formula; symmetry; system; theory; result; experimental value
Sn2SiGe3; P3m1, trigonal; aluminum dopant on a tin site (Al_{Sn}) (next to 4 Sn), substitution level 1/12; MACE-MPA-0 (machine-learned potential); ΔE_sub -0.10 eV; -
LiP5; Pna21, orthorhombic; -; GGA-PBE; volume 19.5 Å³ per atom; volume = 18.74 Å³/atom (diffraction)
SnGeSb4Te4Se4; -; two-dimensional crystal; HSE; ionization energy 5.08 eV; -
NaBiCl4; C2/m; sheet, 1 layer; HSEsol; computed minimum direct energy gap 3.933 eV; -